Lattice constant a, by material and method

LaNi9In2 (P4/mbm): calculated: PBE 8.307 Å; r²SCAN 8.239 Å | expt.: 8.339 Å (YNi9In2 type)
AgCN (R3m): calculated: r2SCAN+D3(BJ) 5.785 Å; HSE06+D3 6.319 Å | expt.: 5.905 Å (powder, 10 K, neutron diffraction); 6.01 Å (R3m); 6.005 Å (trigonal)
β-YSF: calculated: HSE06 4.037 Å | expt.: 4.05 Å (powder X-ray diffraction); 4.051 Å (single crystal, single-crystal X-ray diffraction); 4.062 Å (hexagonal β, single crystal, X-ray diffraction)
Be12Cr (I4/mmm): calculated: PBEsol 7.169 Å | expt.: 7.234 Å (ThMn12 type); 7.238 Å (D2b); 7.219 Å (X-ray diffraction)
MgY2Cu2 (P4/mbm): calculated: r²SCAN 7.669 Å | expt.: 7.627 Å (diffraction)
BN (P-6m2): calculated: rev-vdW-DF2 2.511 Å; rVV10 2.516 Å; r2SCAN+rVV10 2.502 Å | expt.: 2.504 Å (α, hexagonal)
TlBiTe2 (R-3m): calculated: r²SCAN 4.555 Å; PBE 4.584 Å; HSE06 4.537 Å | expt.: 4.526 Å (X-ray diffraction); 4.509 Å (F5_1); 4.527 Å (X-ray diffraction)
U2N2Se (P-3m1): calculated: PBEsol 3.788 Å | expt.: 3.863 Å (Ce2O2S type, neutron diffraction); 3.862 Å (hexagonal La2O3 type)